compound & symmetry & case & theory & remark & result & experimental value \\
\hline
In3NP2 & P3m1 & (11-20) surface, 7.9 Å film & r²SCAN & - & calculated band gap 0.95 eV & - \\
orthorhombic strontium plumbate & Imma, No. 74 & - & AM05 & - & V/N 14.9 A^3/atom & SrPbO3 (Pnma): volume 14.54 Å³/atom (diffraction) \\
trigonal Mo$_{3}$NbS$_{7}$Se & P3m1, No. 156 & neutral sulfur-site vacancy (VS) (site 3 of 7), vs. pure elements, 36 atoms/cell & MACE-MPA-0 (machine-learned potential) & doubtful: it includes the strain energy of another functional's geometry & defect formation enthalpy ΔH$_{f}$ 2.36 eV & - \\
orthorhombic HfO$_{8}$TiZr$_{2}$ & Amm2, No. 38 & - & PBE+U & doubtful & hole conductivity effective mass (directional harmonic mean) 1.653 m₀ & - \\
tetragonal CsO$_{12}$Os$_{4}$Rb & I$\bar{4}$m2, No. 119 & neutral oxygen-site vacancy (VO) (site 2 of 2), 36-atom supercell & r²SCAN & - & density of states N(E) averaged over approximately E$_{F}$ ± 0.4 eV 0.517 states/eV per atom & - \\
TiPN3 & Amm2 & neutral P vacancy, 30-atom cell, from the pure elements & LDA & doubtful: it includes the strain energy of another functional's geometry & defect formation enthalpy ΔH$_{f}$ 5.28 eV & - \\
low quartz (silicon dioxide) & - & (0001) face, t$_{film}$ = 9.2 Å & BLYP & - & calculated band gap 3.52 eV & bulk SiO2 (quartz, P3121): band gap 9.0 eV (approximate) \\
orthorhombic GaN$_{4}$Sc$_{2}$Y & Pmmm, No. 47 & neutral scandium-site vacancy (VSc), 32-atom supercell & GGA-PBEsol & doubtful: the moment doesn't fit the electron count, so bands are partly filled on this k-mesh & calculated largest spacing between adjacent energy levels near the Fermi level 0.958 eV; calculated energy of the lowest unoccupied state relative to the highest occupied state 0.000 eV & - \\
Ti2GaAl & Pmmm & (110) surface, 9.3 Å film & GGA-PBE & - & density of states N(E) averaged over approximately E$_{F}$ ± 0.2 eV 1.126 states/eV per atom & - \\
rhombohedral AlBN$_{2}$ & R3m, No. 160 & (11$\bar{2}$0) face, t$_{film}$ = 8.6 Å & MACE-MPA-0 (machine-learned potential) & - & surface energy per unit area 1.02 J m-2 & - \\
BaHfLa$_{2}$O$_{6}$ & - & (001)-oriented film, with a thickness of about 9 Å, orientation given in the ordered crystal's own axes & HSE06@PBE & - & EA 0.87 eV & - \\
cubic Cu$_{6}$PdPt & Fm$\bar{3}$m, No. 225 & - & EAM (force field) & - & V/N 12.1 A^3/atom & - \\